Relaxed structures from a DFT study of C on In's site in InP (F-43m); C relaxed off the site

They can include metastable forms, forms that only their symmetry keeps from distorting, and reference structures, such as a clean host or a free molecule. Many lattices were held, and may come from another functional.

A supercell with the defect (1 C, 31 In and 32 P atoms, charge -1), relaxed in r2SCAN:
64
Lattice="0 11.8937 0 -11.8937 0 0 0 0 11.8937" pbc="T T T"
In -11.868 5.912 0.024
In -5.955 5.957 0.023
In -5.91 11.87 0.023
In -8.917 8.919 0.077
C -11.361 11.363 0.531
P -10.598 0.951 1.293
P -0.95 10.6 1.293
P -4.408 1.502 1.449
P -7.494 4.356 1.441
P -1.5 4.409 1.449
P -4.354 7.495 1.442
P -10.363 7.366 1.53
P -7.364 10.364 1.53
In -2.789 0.02 2.812
In -0.018 2.791 2.811
In -5.939 2.94 2.944
In -2.938 5.94 2.944
In -8.889 5.862 3.002
In -11.816 8.919 2.975
In -5.86 8.891 3.002
In -8.917 11.817 2.975
P -7.449 1.471 4.443
P -10.45 4.356 4.398
P -4.469 4.47 4.42
P -1.469 7.45 4.443
P -4.354 10.452 4.398
P -1.463 1.465 4.477
P -7.42 7.422 4.471
P -10.363 10.364 4.528
In -2.983 2.985 5.914
In -11.868 5.957 5.937
In -5.955 11.87 5.937
In -8.948 2.94 5.953
In -5.936 5.938 5.955
In -8.889 8.891 6.032
In -2.938 8.95 5.953
In -11.868 11.87 5.982
P -4.492 1.51 7.399
P -7.471 4.47 7.423
P -1.509 4.494 7.399
P -4.469 7.474 7.423
P -10.443 1.502 7.484
P -10.45 7.495 7.537
P -1.501 10.445 7.485
P -7.494 10.452 7.538
In -5.977 2.985 8.909
In -2.982 5.98 8.909
In -2.939 0.149 8.953
In -0.147 2.941 8.952
In -8.948 5.94 8.954
In -5.939 8.95 8.954
In -9.08 0.02 9.103
In -0.018 9.082 9.103
P -7.414 1.465 10.429
P -10.443 4.409 10.391
P -4.492 4.494 10.383
P -1.463 7.416 10.429
P -7.449 7.45 10.423
P -4.408 10.444 10.392
P -1.38 1.382 10.512
P -10.598 10.6 10.942
In -2.939 2.941 11.744
In -9.08 2.791 11.874
In -2.789 9.082 11.874

A supercell with the defect (1 C, 107 In and 108 P atoms, charge -1), relaxed in r2SCAN:
216
Lattice="0 17.8406 0 -17.8406 0 0 0 0 17.8406" pbc="T T T"
In -8.914 2.964 -0.001
In -11.961 5.874 0.013
In -14.871 8.904 0.007
In -8.928 8.929 0.009
In -2.964 8.913 -0.001
In -17.818 11.89 0.022
In -11.901 11.901 0.015
In -5.873 11.961 0.011
In -8.904 14.871 0.008
In -11.891 17.818 0.023
In -14.873 14.873 0.062
C -17.321 17.325 0.515
P -16.558 0.951 1.286
P -0.958 16.563 1.277
P -4.412 1.515 1.433
P -13.499 4.329 1.442
P -1.515 4.412 1.433
P -4.326 13.501 1.438
P -10.4 1.479 1.491
P -7.422 4.451 1.484
P -16.358 7.41 1.483
P -10.428 7.394 1.47
P -4.451 7.422 1.484
P -13.365 10.381 1.493
P -7.392 10.429 1.469
P -1.48 10.4 1.49
P -16.316 13.332 1.528
P -10.379 13.364 1.493
P -13.33 16.312 1.528
P -7.409 16.358 1.483
In -2.777 0.04 2.778
In -0.035 2.779 2.776
In -5.91 2.954 2.948
In -2.954 5.91 2.948
In -11.922 2.955 2.954
In -14.887 5.884 2.955
In -8.921 5.932 2.964
In -17.834 8.904 2.97
In -11.886 8.887 2.977
In -5.931 8.921 2.964
In -14.838 11.852 3.004
In -8.885 11.886 2.977
In -2.955 11.924 2.953
In -11.85 14.836 3.004
In -17.784 14.879 2.962
In -5.881 14.887 2.954
In -14.874 17.779 2.968
In -8.904 17.833 2.97
P -16.402 4.328 4.34
P -4.326 16.403 4.34
P -13.395 1.464 4.447
P -7.409 1.482 4.446
P -10.421 4.442 4.44
P -13.396 7.393 4.444
P -7.431 7.432 4.445
P -1.481 7.409 4.446
P -4.441 10.422 4.439
P -7.39 13.397 4.444
P -1.463 13.396 4.444
P -1.464 1.468 4.462
P -4.451 4.451 4.454
P -16.348 10.38 4.476
P -10.395 10.396 4.455
P -13.358 13.358 4.483
P -16.316 16.313 4.509
P -10.379 16.348 4.477
In -14.888 2.956 5.917
In -8.922 2.957 5.927
In -2.962 2.962 5.934
In -17.829 5.873 5.88
In -11.899 5.927 5.942
In -5.943 5.943 5.931
In -8.912 8.912 5.945
In -2.956 8.923 5.926
In -17.826 11.903 5.938
In -5.926 11.899 5.942
In -2.955 14.888 5.916
In -11.901 17.826 5.94
In -5.873 17.829 5.88
In -14.864 8.886 5.955
In -11.875 11.875 5.966
In -14.838 14.837 5.989
In -8.885 14.864 5.955
In -17.818 17.818 5.95
P -16.351 1.48 7.441
P -10.416 1.481 7.426
P -4.45 1.479 7.425
P -13.401 4.442 7.419
P -1.48 4.45 7.425
P -7.445 4.46 7.412
P -16.372 7.393 7.412
P -10.415 7.429 7.426
P -4.46 7.446 7.412
P -13.386 10.396 7.445
P -7.428 10.415 7.426
P -1.479 10.417 7.424
P -10.395 13.386 7.445
P -4.441 13.401 7.419
P -7.392 16.372 7.412
P -1.48 16.351 7.441
P -16.348 13.365 7.46
P -13.365 16.348 7.46
In -2.964 0.001 8.928
In -11.916 2.957 8.918
In -5.959 2.968 8.896
In -0.002 2.964 8.928
In -14.878 5.931 8.92
In -8.928 5.942 8.914
In -2.969 5.959 8.896
In -17.83 8.929 8.912
In -11.896 8.912 8.929
In -5.943 8.928 8.913
In -8.912 11.896 8.929
In -2.956 11.915 8.918
In -17.833 14.871 8.937
In -5.931 14.877 8.92
In -14.871 17.834 8.936
In -8.928 17.832 8.912
In -14.864 11.886 8.955
In -11.886 14.864 8.954
P -13.395 1.481 10.432
P -7.448 1.489 10.393
P -1.49 1.49 10.42
P -16.357 4.45 10.419
P -10.43 4.46 10.396
P -4.481 4.48 10.37
P -13.397 7.431 10.41
P -7.446 7.446 10.395
P -1.488 7.449 10.392
P -16.372 10.429 10.448
P -10.415 10.415 10.412
P -4.46 10.429 10.395
P -13.396 13.397 10.448
P -7.431 13.396 10.409
P -1.481 13.395 10.432
P -16.358 16.358 10.431
P -10.428 16.372 10.447
P -4.451 16.357 10.419
In -5.956 0.008 11.885
In -0.005 0.005 11.928
In -14.894 2.953 11.932
In -8.947 2.968 11.883
In -3 3.001 11.87
In -11.912 5.942 11.899
In -5.96 5.958 11.883
In -0.008 5.956 11.885
In -14.878 8.921 11.91
In -8.928 8.927 11.899
In -2.969 8.944 11.882
In -11.899 11.899 11.914
In -5.943 11.91 11.898
In -8.921 14.877 11.909
In -2.954 14.893 11.931
In -17.829 11.961 11.968
In -14.887 14.886 11.956
In -11.961 17.828 11.967
P -4.496 1.524 13.346
P -1.522 4.494 13.347
P -16.408 1.512 13.431
P -10.417 1.479 13.392
P -13.388 4.45 13.391
P -7.473 4.481 13.36
P -16.357 7.422 13.391
P -10.43 7.445 13.381
P -4.481 7.47 13.361
P -13.401 10.422 13.399
P -7.445 10.429 13.381
P -1.48 10.415 13.391
P -10.421 13.401 13.398
P -4.451 13.387 13.39
P -7.422 16.357 13.39
P -1.515 16.408 13.429
P -16.402 13.501 13.513
P -13.499 16.399 13.512
In -5.975 3.001 14.84
In -3 5.971 14.84
In -8.914 0.001 14.877
In -2.946 0.168 14.895
In -0.168 2.942 14.898
In -11.91 2.959 14.882
In -14.894 5.909 14.889
In -8.947 5.958 14.873
In -11.916 8.922 14.884
In -5.959 8.944 14.873
In -0.002 8.913 14.877
In -14.888 11.924 14.885
In -8.922 11.914 14.884
In -2.962 11.907 14.879
In -11.922 14.887 14.886
In -5.91 14.893 14.887
In -15.063 0.031 15.063
In -0.035 15.065 15.062
P -16.408 4.41 16.329
P -4.496 4.494 16.317
P -4.412 16.408 16.326
P -13.381 1.464 16.377
P -7.422 1.49 16.351
P -10.417 4.449 16.362
P -13.395 7.409 16.36
P -7.449 7.448 16.352
P -1.49 7.421 16.351
P -16.351 10.4 16.361
P -10.416 10.415 16.36
P -4.45 10.416 16.362
P -13.395 13.394 16.377
P -7.409 13.395 16.359
P -1.464 13.378 16.373
P -10.4 16.35 16.362
P -1.384 1.379 16.462
P -16.558 16.555 16.89
In -2.945 2.945 17.672
In -5.914 0.005 17.836
In -15.063 2.778 17.809
In -0.005 5.913 17.836
In -5.956 5.956 17.833
In -2.777 15.062 17.8

A supercell with the defect (1 C, 31 In and 32 P atoms, charge -1), relaxed in HSE06 with r2SCAN's correction to the forces for the k-mesh:
64
Lattice="0 11.8446 0 -11.8446 0 0 0 0 11.8446" pbc="T T T"
In -11.823 5.887 0.024
In -5.937 5.934 0.021
In -5.889 11.821 0.025
In -8.891 8.89 0.07
C -11.345 11.344 0.502
P -10.559 0.959 1.282
P -0.949 10.558 1.287
P -4.392 1.498 1.443
P -7.468 4.341 1.433
P -1.496 4.392 1.442
P -4.341 7.467 1.434
P -10.323 7.34 1.519
P -7.339 10.326 1.52
In -2.782 0.019 2.799
In -0.029 2.777 2.805
In -5.922 2.929 2.931
In -2.931 5.917 2.931
In -8.861 5.84 2.987
In -11.772 8.885 2.96
In -5.843 8.858 2.987
In -8.89 11.776 2.956
P -7.422 1.466 4.422
P -10.41 4.341 4.378
P -4.454 4.455 4.399
P -7.395 7.395 4.45
P -1.466 7.424 4.421
P -4.342 10.411 4.378
P -1.463 1.457 4.459
P -10.323 10.327 4.505
In -8.914 2.93 5.927
In -2.976 2.975 5.889
In -11.828 5.935 5.911
In -5.917 5.917 5.929
In -2.931 8.914 5.928
In -5.936 11.825 5.912
In -8.859 8.859 6.005
In -11.823 11.821 5.959
P -4.477 1.507 7.365
P -7.443 4.455 7.39
P -1.506 4.48 7.366
P -4.454 7.446 7.391
P -10.401 1.499 7.451
P -10.41 7.468 7.504
P -7.467 10.413 7.505
P -1.496 10.403 7.453
In -2.935 0.15 8.914
In -0.152 2.932 8.914
In -5.954 2.976 8.87
In -8.914 5.919 8.916
In -2.976 5.956 8.87
In -5.921 8.914 8.917
In -9.044 0.027 9.066
In -0.029 9.041 9.068
P -10.401 4.394 10.346
P -4.477 4.48 10.338
P -4.392 10.403 10.347
P -7.383 1.463 10.383
P -7.423 7.424 10.38
P -1.462 7.387 10.387
P -1.385 1.386 10.459
P -10.56 10.565 10.886
In -2.935 2.931 11.695
In -9.044 2.779 11.819
In -2.782 9.046 11.826

A supercell with the defect (1 C, 31 In and 32 P atoms, charge -1), relaxed in PBEsol with r2SCAN's correction to the forces for the k-mesh:
64
Lattice="0 11.8636 0 -11.8636 0 0 0 0 11.8636" pbc="T T T"
In -11.843 5.896 0.022
In -5.944 5.942 0.022
In -5.898 11.841 0.022
In -8.901 8.899 0.072
C -11.355 11.353 0.511
P -10.578 0.956 1.283
P -0.954 10.58 1.283
P -4.397 1.507 1.437
P -7.482 4.347 1.43
P -1.505 4.399 1.437
P -4.345 7.484 1.43
P -10.341 7.352 1.521
P -7.35 10.343 1.521
In -2.787 0.024 2.799
In -0.026 2.785 2.799
In -5.93 2.936 2.932
In -2.938 5.928 2.932
In -8.872 5.847 2.994
In -11.794 8.899 2.965
In -5.849 8.87 2.994
In -8.901 11.792 2.965
P -7.432 1.472 4.429
P -10.432 4.347 4.38
P -4.462 4.464 4.403
P -1.47 7.434 4.429
P -4.345 10.434 4.38
P -1.462 1.464 4.464
P -7.406 7.408 4.455
P -10.341 10.343 4.511
In -8.933 2.936 5.935
In -2.982 2.98 5.897
In -11.843 5.942 5.922
In -5.927 5.925 5.939
In -2.938 8.931 5.935
In -5.944 11.841 5.922
In -8.872 8.87 6.016
In -11.843 11.841 5.967
P -4.48 1.51 7.382
P -7.459 4.464 7.4
P -1.508 4.482 7.382
P -4.462 7.461 7.4
P -10.424 1.507 7.464
P -10.432 7.484 7.517
P -7.482 10.434 7.517
P -1.505 10.426 7.464
In -2.927 0.163 8.938
In -0.165 2.925 8.938
In -5.969 2.98 8.884
In -8.933 5.928 8.928
In -2.982 5.967 8.884
In -5.93 8.931 8.928
In -9.067 0.024 9.078
In -0.026 9.065 9.078
P -7.398 1.464 10.399
P -10.424 4.399 10.356
P -4.48 4.482 10.353
P -7.432 7.434 10.392
P -1.462 7.4 10.399
P -4.397 10.426 10.356
P -1.341 1.343 10.521
P -10.578 10.58 10.908
In -2.927 2.925 11.701
In -9.067 2.785 11.84
In -2.787 9.065 11.84
